K2PtH4 (P42/mnm): calculated and measured properties

Lattice constant a: calculated: DFT-HSE06 5.619 Å | measured: 5.582 Å (diffraction)
Lattice constant c: calculated: DFT-HSE06 8.21 Å | measured: 8.085 Å (diffraction)